rVV10 run on trigonal HfZrTiTe6 in #149 finished: DOS near E_F (about ±0.2 eV) = 0.427 states/eV per atom, VRH shear modulus G = 19.16 GPa, VRH-averaged elastic modulus E = 47.66 GPa, C11 = 71.55 GPa, C12 = 17.58 GPa, C13 = 15.79 GPa
r²SCAN run on monoclinic NbP2 in #12, +3.6% uniaxial strain along [010] finished: longest center-to-vertex distance in the P coordination polyhedron = 2.956 angstrom, average Poisson strain = -0.678 %
r²SCAN+D3(BJ) run on 6H-CdI2 in #156 finished: frequency of the lowest Γ-point optical mode (negative values denote imaginary frequencies) = 13.30 1/cm
GGA-PBEsol run on double perovskite Ba2ZnWO6, +3.6% biaxial strain in the (110) plane finished: atomic volume = 13.8 Å³ per atom [experiment: unstrained Ba2ZnWO6 (Fm-3m): volume = 13.37 Å³/atom (diffraction)]
GGA-PBEsol run on AuBS2 in I-42d (remark: without LO-TO splitting) finished: highest Γ-point phonon frequency = 623 1/cm
vdW-DF3-opt2 run on tetragonal SrMg2La in #123 finished: DOS near E_F (about ±0.2 eV) = 0.954 states/eV per atom, VRH shear modulus G = 17.37 GPa, VRH-averaged elastic modulus E = 42.99 GPa, C11 = 38.55 GPa, C12 = 25.54 GPa, C13 = 18.61 GPa
GGA-PBEsol run on K2MgZnSTe2 in Cm finished: static dielectric constant ε_0 = 10.0
PET-OMAD-S (machine-learned potential) run on monoclinic Nb4VCrC2N4 in #8, -3% biaxial strain in the (100) plane (remark: without LO-TO splitting) finished: highest Γ-point phonon frequency = 756 1/cm
rSCAN run on cubic Al4LaY in #216 (remark: doubtful: it includes the strain energy of another functional's geometry) finished: ΔE_f = -0.56 eV per atom
HSE run on SrSn2S3 in I4/mmm, on the lattice of CaSn2S3 finished: average distance from each atom to its closest neighbor = 2.844 angstrom, average Sr-site bond length (6 nearest neighbors) = 2.911 angstrom
DD-r²SCANH run on orthorhombic MgCd2S3 in #71, +3% shear strain between [010] and [001] finished: computed band gap = 1.89 eV
GGA-PBEsol run on monoclinic ordered ZnS0.25Te0.75 in #12 finished: DOS near E_F (about ±0.2 eV) = 0.343 states/eV per atom
GGA-PBEsol run on trigonal ordered Rb0.5Cs0.5ZnAs in #164 finished: elastic Debye temperature θ_D = 234.9 K
HSE run on tetragonal AgInSiSe4 in #82 finished: computed band gap = 2.28 eV
HISS run on Pb2CaMoO6 in C2/m finished: transverse sound velocity v_t of the polycrystalline aggregate = 2.392 km/s, elastic Debye temperature θ_D = 330.4 K
LDA (VWN) run on trigonal CsIrS2 in #164 finished: harmonic mean of the directional hole effective masses = 0.897 m_0
r²SCAN run on monoclinic SrCaZnTeO6 in #8 finished: conduction-band effective mass = 0.41 m_0
optB88-vdW run on LiZrPtGa in F-43m finished: computed band gap = 1.37 eV
GGA-PBEsol run on rhombohedral AlBNAs in #160 finished: atomic volume = 12.4 Å³ per atom
HSE run on monoclinic Pb2SnF8 in #12 finished: density ρ = 6.015 g/cm^3, average distance from each atom to its closest neighbor = 2.108 angstrom, lattice parameter along the a axis = 10.57 angstrom, lattice parameter b = 7.750 angstrom, cell parameter along the c axis = 4.870 angstrom, interaxial angle β in the conventional cell = 108.5 degrees
HISS run on Nb2Ru in I4/mcm (remark: without LO-TO splitting) finished: highest Γ-point phonon frequency = 307 1/cm
GFN1-xTB (tight binding) run on trigonal Sn3Ge8Pb in #156 finished: atomic volume = 27.5 Å³ per atom
TM run on L12 Fe3Pt in Pm-3m, -1.2% biaxial strain in the (110) plane finished: atomic volume = 12.6 Å³ per atom [experiment: unstrained Fe3Pt (Pm-3m): volume = 12.97 Å³/atom (diffraction)]
r²SCAN run on monoclinic Cs2Al2As2S in #12, at 4 GPa finished: atomic volume = 26.6 Å³ per atom